First-principles data

cubic Co3Hf (space group Pm-3m, No. 221) | DFT (PBEsol) | compression modulus 203 GPa
monoclinic S4Se2Sn2Zr (space group C2/m, No. 12), biaxially strained by -1.5% in the (001) plane | optB88-vdW | calculated Eg 0.27 eV
GaInAl2N4 (space group C2/m) | DD-r²SCANH | calculated minimum direct energy gap 3.861 eV
La6Co2Pd (space group P-31m), P-31m order with 33% unlike pairs | HSE06 hybrid DFT (remark: doubtful: it includes the strain energy of another functional's geometry) | total energy with respect to the P-31m configuration with 67% unlike-atom pairs 17.80 meV/atom
monoclinic ordered W0.6Mo0.4N (space group Cm, No. 8) | rSCAN | mean density of states in a window of roughly ±0.2 eV centred on EF 0.516 states/eV per atom
tetragonal Fe7Mn3Ni3Pd (space group P4mm, No. 99) | DFT (PBEsol) (remark: doubtful) | volume per atom 10.9 Å3/atom
rhombohedral ordered AlP0.8Sb0.2 (space group R3m, No. 160), +1.5% [0001] uniaxial strain | r2SCAN meta-GGA | volume per atom 22.3 Å3/atom
hexagonal Ni3P (space group P6322, No. 182) | DFT (PBEsol) | volume per atom 11.9 Å3/atom; vs measured: Ni3P (I-4): volume = 10.98 Å³/atom (diffraction)
monoclinic ClK2N2 (space group C2/m, No. 12), +0.75% [100] uniaxial strain | PET-OMAD-S (machine-learned potential) | E(ε) − E(0) 0.080 meV/atom | uniaxial stress (tension positive) 0.147 GPa
tetragonal SiU3 (space group I4/mmm, No. 139) | DFT (PBEsol) | E_f -0.24 eV per atom; vs measured: SiU3 (I4/mcm): formation enthalpy = -22 kcal/mol (298 K)
rhombohedral Ru4Sc3V (space group R-3m, No. 166) | r2SCAN meta-GGA | lattice constant a 4.444 Å | unit cell dimension c 21.78 Å | theoretical density 7.889 g/cm3 | mean NN distance 2.625 Å | shortest Ru–neighbor distance in the first coordination shell 2.598 Å | maximum first-shell bond length around ruthenium 3.294 Å
tetragonal GeLi2Se4Sr (space group I-42m, No. 121), at a pressure of 2 GPa | DFT (PBEsol) | calculated Eg 1.06 eV
C8H6Te2 (space group P21/c), at 1 GPa | rVV10 (remark: doubtful) | orientationally averaged effective hole mass (harmonic average) 0.840 m_e
hexagonal HLaS (space group P-6m2, No. 187) | DFT (PBEsol) | volume per atom 17.6 Å3/atom
orthorhombic Ga2MgN4Sn (space group Pmm2, No. 25) | HSE06 hybrid DFT | maximum first-shell bond length around gallium 2.067 Å
orthorhombic CdS (space group Cmcm, No. 63) | PET-OMat-S (machine-learned potential) (remark: doubtful: it includes the strain energy of another functional's geometry) | E_f -0.40 eV per atom; vs measured: CdS (hexagonal, P63mc): formation enthalpy = -161.9 kJ/mol, or -0.839 eV/atom